MEAM (force field) gives L10 CuNi (P4/mmm) a V/N of 11 Å3/atom. DFT-PBE predicts that WGeSi (I4mm) has a V/N of 15 Å3/atom. MACE-MPA-0 (machine-learned potential) gives MgSnAs2 (R3m) a V/N of 29 Å3/atom. DFT-PBE gives face-centered cubic Ir a V/N of 15 Å3/atom. When Ir (Fm-3m) is measured, the volume is 14.15 Å³/atom (diffraction).